Computed values

crystal & space group & system & method & remark & result & lab value \\
\hline
Ba$_{2}$TiSnO$_{6}$ & Fm$\bar{3}$m, #225 & at 2 GPa & PBEsol & - & frequency of the lowest Γ-point optical mode (negative values denote imaginary frequencies) 125.9 cm⁻¹ & - \\
RuAl$_{2}$B$_{6}$ & R$\bar{3}$m, #166 & - & MACE-MPA-0 (machine-learned potential) & - & formation energy per atom 0.0 eV atom⁻¹ & - \\
WMo$_{3}$Se$_{8}$ & Pmm2, #25 & - & PBE+D3(BJ) & - & m$_{h}$* (harmonic average over directions) 0.904 m0 & - \\
Ge$_{5}$Si$_{7}$ & Pmm2, #25 & - & rVV10 & - & m$_{h}$* (harmonic average over directions) 0.161 m0 & - \\
GeSnN$_{2}$ & R$\bar{3}$m, #166 & - & optB88-vdW & - & bulk elastic modulus 128 GPa & - \\
GaAl4Sb5 & Imm2 & -0.75% biaxial strain in the (100) plane & PET-MAD-S 1.6 (machine-learned potential) & - & average volume per atom 29 Å^3/atom & - \\
alumina & R$\bar{3}$m, #166 & - & PET-MAD-S 1.6 (machine-learned potential) & - & average volume per atom 24 Å^3/atom & Al2O3 (R-3c): volume = 8.53 Å³/atom (diffraction) \\
BaFe2HfO6 & R32 & - & PBE & not the ground state & average volume per atom 12 Å^3/atom & - \\
Bi$_{2}$MnFeO$_{6}$ & R3, #146 & +3% biaxial strain in the (0001) plane, other dimensions held & LDA & - & magnetic moment 0.7 Bohr magnetons per atom & - \\
Sn$_{3}$Ge$_{5}$ & Pm, #6 & - & PBE & - & electronic density of states near the Fermi level (within about 0.2 eV) 0.117 states/eV per atom & - \\
SrPbZr$_{2}$O$_{6}$ & I$\bar{4}$2m, #121 & - & WC & doubtful & m$_{h}$* (harmonic average over directions) 1.732 m0 & - \\
MgZnSSe & P3m1, #156 & +3% biaxial strain in the (0001) plane, other dimensions held & PBE & - & frequency of the lowest Γ-point optical mode (negative values denote imaginary frequencies) 60.00 cm⁻¹ & - \\
chalcopyrite zinc germanium arsenide & I$\bar{4}$2d, #122 & +1% uniaxial strain along [001] & PBE+D3(BJ) & - & average volume per atom 23 Å^3/atom & unstrained ZnGeAs2 (I-42d): volume = 22.40 Å³/atom (diffraction) \\
CoFe & R$\bar{3}$m, #166 & - & AM05 & doubtful: it includes the strain energy of another functional's geometry & formation energy per atom 0.1 eV atom⁻¹ & - \\
SrMnCoAs$_{2}$ & I$\bar{4}$m2, #119 & - & MACE-MPA-0 (machine-learned potential) & without LO-TO splitting & highest Γ-point phonon frequency 250 cm⁻¹ & - \\
K$_{4}$ZnP$_{2}$ & R$\bar{3}$m, #166 & - & PBE+rVV10L & - & computed energy band gap 1.0 eV & - \\
octalithium stannate & P6$_{3}$cm, #185 & - & PBEsol & without LO-TO splitting & highest Γ-point phonon frequency 699 cm⁻¹ & - \\
GaTe & - & sheet & HSE06@PBE & - & E$_{vac}$ − E$_{CBM}$ 3.5 eV & - \\
TiSnSi$_{2}$O$_{8}$ & Imm2, #44 & - & SevenNet-0 (machine-learned potential) & - & average volume per atom 10 Å^3/atom & - \\
β-silicon nitride & - & - & PET-OMat-S (machine-learned potential) & - & formation energy per atom -1.2 eV atom⁻¹ & formation enthalpy = -828 kJ/mol (powder, 298.15 K, fluorine combustion calorimetry) \\
TaVCN & R3m, #160 & - & PBEsol & - & electronic density of states near the Fermi level (within about 0.2 eV) 0.424 states/eV per atom; Fermi-surface average of v$_{F}$ 4.731 10⁵ m/s & - \\
Pb2ZrTiO6 & Pmm2 & +1% biaxial strain in the (100) plane, other dimensions held & MACE-MPA-0 (machine-learned potential) & doubtful: it relaxed to a cell whose proportions differ from the given one's by over 8% & elastic strain energy 1.552 meV/atom; average in-plane stress (tensile positive) 1.635 GPa & - \\
WTiO$_{4}$ & Cmmm, #65 & +2% uniaxial strain along [010] & PBE & - & electronic density of states near the Fermi level (within about 0.2 eV) 0.623 states/eV per atom; elastic strain energy 4.902 meV/atom; uniaxial stress σ (positive in tension) 7.255 GPa & - \\
SnSi$_{3}$Ge$_{4}$ & P3m1, #156 & - & PBE & - & formation energy per atom 0.1 eV atom⁻¹ & - \\